Within hybrid DFT (HSE06), ditantalum pentoxide (C2/m, #12) (at 12 GPa) is found to have a theoretical smallest valence-to-conduction band gap at the same k-point of 3.687 eV. Experimentally, Ta2O5 (Amm2) at ambient pressure has a band gap of 4.0 eV (powder, diffuse reflectance). Within DFT (LDA), SnZrO4 (Cmmm, #65) (remark: without LO-TO splitting) is found to have an ω_max(Γ) of 759 cm^-1. Within DFT (r2SCAN), In2AlGaTe4 (P1) is found to have a m_e* of 0.26 mₑ. LaFClI (R3m) was studied in SevenNet-l3i5+D3(BJ) (machine-learned potential) (remark: without LO-TO splitting), where its ω_max(Γ) equals 276 cm^-1. Within WC, MgHf2Ti (P4/mmm) (remark: without LO-TO splitting) is found to have an ω_max(Γ) of 248 cm^-1. Within hybrid DFT (HSE06), MoLi2Br6 (R-3, #148) is found to have a total magnetic moment per atom of 0.22 Bohr magnetons per atom. Within DFT (PBEsol), ordered Zr0.5Hf0.5N (R-3m, #166) is found to have a ΔE_f of -1.91 eV/atom. Nb2Mg3O8 (R-3m, #166) was studied in r²SCAN+rVV10 (remark: doubtful), where its m_e* equals 2.30 mₑ. SnLaO (P4/nmm, #129) was studied in r²SCAN+rVV10, where its volume per atom equals 23.1 Å3/atom. Within SCAN+rVV10, aluminum orthoniobate (Cmmm, #65) is found to have a ΔE_f of -3.16 eV/atom. Within DFT (PBEsol), Al4PtRh3 (Pmmm, #47) is found to have a ΔE_f of -1.05 eV/atom. GaCu2BSe4 (I-4, #82) was studied in DFT (r2SCAN), where its volume per atom equals 19.3 Å3/atom. Within DFT (r2SCAN), BaTiN2 (I-42d) (at 5 GPa) is found to have a static relative permittivity of 19.4. stannite-type copper cadmium tin sulphide (at 3 GPa) was studied in AM05 (remark: doubtful: the gap is so narrow that the bands may be crossed or inverted), where its theoretical smallest valence-to-conduction band gap at the same k-point equals 0.109 eV. As measured, Cu2CdSnS4 (I-42m) at ambient pressure has a band gap of 1.41 eV. Within DFT (r2SCAN), Zn3PbSe2Te2 (Pm, #6) (remark: without LO-TO splitting) is found to have an ω_max(Γ) of 222 cm^-1. Cu2ZnBr4 (P-42m) was studied in DFT (PBEsol) (remark: without LO-TO splitting), where its ω_max(Γ) equals 207 cm^-1.